Simulation summary

Calculations on Ag$_{2}$GeHgS$_{4}$ in I$\bar{4}$2m with HSE06 hybrid DFT yield a calculated width of the largest electronic gap close to E$_{F}$ of 1.234 eV and a calculated energy gap between occupied and unoccupied states of 1.234 eV.

With HSEsol, we obtain for AsBiNiO$_{5}$ in P$\bar{1}$ a calculated width of the largest electronic gap close to E$_{F}$ of 4.113 eV, a calculated energy gap between occupied and unoccupied states of 4.113 eV and a maximum site-projected spin moment of 1.745 Bohr magnetons.

Calculations on a Be-on-Ga substitution ($\mathrm{Be_{Ga}}$) (site 7 of 7) in As$_{3}$Ga$_{7}$P$_{2}$Sb$_{2}$ in P1 (substituted fraction x = 1/14) with HSE06 hybrid DFT yield a calculated width of the largest electronic gap close to E$_{F}$ of 0.713 eV and a calculated energy gap between occupied and unoccupied states of 0.000 eV.

Calculations on CdZn4Se2Te3 in Cm with r2SCAN meta-GGA yield a calculated width of the largest electronic gap close to E$_{F}$ of 0.686 eV and a calculated energy gap between occupied and unoccupied states of 0.686 eV.

With MS0, we obtain for RbTe in Pbam a calculated width of the largest electronic gap close to E$_{F}$ of 1.414 eV and a calculated energy gap between occupied and unoccupied states of 1.414 eV.

Calculations on GaIn$_{3}$Se$_{2}$Te$_{2}$ in R3m with HSE06+D3(BJ) yield a calculated width of the largest electronic gap close to E$_{F}$ of 0.545 eV and a calculated energy gap between occupied and unoccupied states of 0.545 eV.

Calculations on a Se-on-Br substitution ($\mathrm{Se_{Br}}$) in SiS2-type beryllium bromide (with 5% selenium) with HSE06@PBE yield a calculated width of the largest electronic gap close to E$_{F}$ of 3.991 eV, a calculated energy gap between occupied and unoccupied states of 2.060 eV, a total spin magnetic moment of the cell of 1 Bohr magnetons and a maximum site-projected spin moment of 0.353 Bohr magnetons.

Calculations on a freestanding sheet of AsS$_{2}$Sb$_{2}$ with HSE06 hybrid DFT yield a calculated width of the largest electronic gap close to E$_{F}$ of 1.666 eV and a calculated energy gap between occupied and unoccupied states of 1.666 eV.

Calculations on Al$_{4}$As$_{4}$GaN in Cm with HSE06 hybrid DFT yield a calculated width of the largest electronic gap close to E$_{F}$ of 1.257 eV and a calculated energy gap between occupied and unoccupied states of 1.257 eV.

With SCAN0, we obtain for GeO$_{4}$Ti in P2/c a calculated width of the largest electronic gap close to E$_{F}$ of 5.019 eV and a calculated energy gap between occupied and unoccupied states of 5.019 eV.

With HSE06 hybrid DFT, we obtain for a S-on-O substitution ($\mathrm{S_{O}}$) (next to 1 H and 1 P) in ferroelectric RDP (RDP) (substituted fraction x = 1/16) a calculated width of the largest electronic gap close to E$_{F}$ of 5.539 eV and a calculated energy gap between occupied and unoccupied states of 5.539 eV.

Calculations on Ba2Lu2O5 in P4/mmm with DD-PBE0 yield a calculated width of the largest electronic gap close to E$_{F}$ of 4.149 eV and a calculated energy gap between occupied and unoccupied states of 4.149 eV.

Calculations on a neutral S vacancy defect ($\mathrm{Vac_{S}}$) in lithium silver aluminum sulfide LiAgAl$_{2}$S$_{4}$ in I$\bar{4}$2m (40 atoms per supercell) with HSE06 hybrid DFT yield a calculated width of the largest electronic gap close to E$_{F}$ of 2.689 eV and a calculated energy gap between occupied and unoccupied states of 2.689 eV.

Calculations on a Re-on-Li substitution ($\mathrm{Re_{Li}}$) in alpha-lithia (substituted fraction x = 1/32) with CAM-B3LYP (remark: doubtful) yield a calculated width of the largest electronic gap close to E$_{F}$ of 4.961 eV. As measured, undoped Li2O (Fm-3m) has a band gap of 8.0 eV (single crystal).

Calculations on a P-on-Sn substitution ($\mathrm{P_{Sn}}$) (site 1 of 2) in intermetallic CsRbMgSn in Amm2 (substituted fraction x = 1/8) with HSE06 hybrid DFT yield a calculated width of the largest electronic gap close to E$_{F}$ of 0.353 eV and a calculated energy gap between occupied and unoccupied states of 0.000 eV.

With HSE06 hybrid DFT, we obtain for a S-on-P substitution ($\mathrm{S_{P}}$) in Al$_{2}$As$_{3}$In$_{2}$P in P$\bar{4}$m2 (substituted fraction x = 1/4) a calculated width of the largest electronic gap close to E$_{F}$ of 1.373 eV and a calculated energy gap between occupied and unoccupied states of 0.000 eV.

Calculations on V substituting for Mo in W2MoS4Se2 in P-6m2 (1 in 4) with DFT (PBEsol) yield a calculated width of the largest electronic gap close to E$_{F}$ of 0.847 eV and a calculated energy gap between occupied and unoccupied states of 0.000 eV.

Calculations on a Be-on-Mg substitution ($\mathrm{Be_{Mg}}$) in orthorhombic magnesium silicon nitride in Pna2$_{1}$ (substituted fraction x = 1/8) with TPSSh yield a calculated width of the largest electronic gap close to E$_{F}$ of 5.094 eV and a calculated energy gap between occupied and unoccupied states of 5.094 eV. As measured, undoped MgSiN2 (wurtzite-type superstructure, orthorhombic, Pna21) has a band gap of 5.6 eV (powder, X-ray absorption and emission spectroscopy).

With HSE06 hybrid DFT, we obtain for a neutral Se interstitial in Sr2YAgSe4 in P2/m (32-atom cell) a calculated width of the largest electronic gap close to E$_{F}$ of 1.801 eV and a calculated energy gap between occupied and unoccupied states of 1.801 eV.

With HSE06 hybrid DFT, we obtain for a neutral Sr vacancy in Cs2Sr2PAs in P4mm (24-atom cell) a calculated width of the largest electronic gap close to E$_{F}$ of 1.118 eV, a calculated energy gap between occupied and unoccupied states of 0.000 eV, a total spin magnetic moment of the cell of 2 Bohr magnetons and a maximum site-projected spin moment of 0.355 Bohr magnetons.

Calculations on B substituting for C in Tl3CO3F in P63/m (1 in 4) with vdW-DF-C09 (remark: doubtful: the moment doesn't fit the electron count, so bands are partly filled on this k-mesh) yield a calculated width of the largest electronic gap close to E$_{F}$ of 1.622 eV and a calculated energy gap between occupied and unoccupied states of 0.000 eV.

Calculations on the indium gallium aluminum arsenide InGa$_{5}$Al$_{2}$As$_{8}$ in R3m with r2SCAN+D3(BJ)-ATM yield a calculated width of the largest electronic gap close to E$_{F}$ of 0.624 eV and a calculated energy gap between occupied and unoccupied states of 0.624 eV.

With PBEsol+D3(BJ), we obtain for a neutral Hg vacancy defect ($\mathrm{Vac_{Hg}}$) (site 2 of 3) in mercury zinc telluride HgZnTe$_{2}$ in P1 (24 atoms per supercell) a calculated width of the largest electronic gap close to E$_{F}$ of 0.568 eV and a calculated energy gap between occupied and unoccupied states of 0.000 eV.

Calculations on a Ni-on-N substitution ($\mathrm{Ni_{N}}$) in pyrite-type GeN$_{2}$ (substituted fraction x = 1/16) with HSE06 hybrid DFT yield a calculated width of the largest electronic gap close to E$_{F}$ of 1.807 eV, a calculated energy gap between occupied and unoccupied states of 1.807 eV, a total spin magnetic moment of the cell of 1 Bohr magnetons and a maximum site-projected spin moment of 0.523 Bohr magnetons.

With r2SCAN meta-GGA, we obtain for neutral antisite Hg on the Rb sublattice ($\mathrm{Hg_{Rb}}$) in rubidium palladium mercury chloride Rb$_{2}$PdHg$_{2}$Cl$_{8}$ in C2/m (26 atoms per supercell) (remark: doubtful) a calculated width of the largest electronic gap close to E$_{F}$ of 0.633 eV.

With DSH, we obtain for the beryllium silver vanadium oxide BeAgVO$_{4}$ in I$\bar{4}$ a calculated width of the largest electronic gap close to E$_{F}$ of 5.303 eV and a calculated energy gap between occupied and unoccupied states of 5.303 eV.

Calculations on Br substituting for Cl (next to 1 V) in K2VCl3F in Immm (1 in 15) with HSE12 (remark: not the ground state) yield a calculated width of the largest electronic gap close to E$_{F}$ of 4.034 eV, a calculated energy gap between occupied and unoccupied states of 4.034 eV, a total spin magnetic moment of the cell of 15 Bohr magnetons and a maximum site-projected spin moment of 2.413 Bohr magnetons.

Calculations on a Sr-on-K substitution ($\mathrm{Sr_{K}}$) (9-fold site) in HK$_{2}$S$_{4}$SbZn in P$\bar{1}$ (substituted fraction x = 1/8) with HSE06 hybrid DFT (remark: doubtful: a missing or small moment may come from starting with too little spin, or none) yield a calculated width of the largest electronic gap close to E$_{F}$ of 2.469 eV and a calculated energy gap between occupied and unoccupied states of 0.000 eV.

Calculations on the cadmium mercury zinc sulfide Cd$_{2}$HgZnS$_{4}$ in I$\bar{4}$ with r2SCAN meta-GGA yield a calculated width of the largest electronic gap close to E$_{F}$ of 1.236 eV and a calculated energy gap between occupied and unoccupied states of 1.236 eV.

Calculations on P substituting for S in KScS2 in R-3m (1 in 14) with DD-RSH-CAM (remark: doubtful) yield a calculated width of the largest electronic gap close to E$_{F}$ of 1.452 eV.

With DFT-LDA, we obtain for Al$_{2}$PSb in Cm a calculated width of the largest electronic gap close to E$_{F}$ of 0.716 eV and a calculated energy gap between occupied and unoccupied states of 0.716 eV.

Calculations on an In-on-Zn substitution ($\mathrm{In_{Zn}}$) in zinc aluminum selenide Zn$_{3}$Al$_{2}$Se$_{6}$ in R3 (with 8.33% indium) with DFT-LDA yield a calculated width of the largest electronic gap close to E$_{F}$ of 1.292 eV and a calculated energy gap between occupied and unoccupied states of 0.000 eV.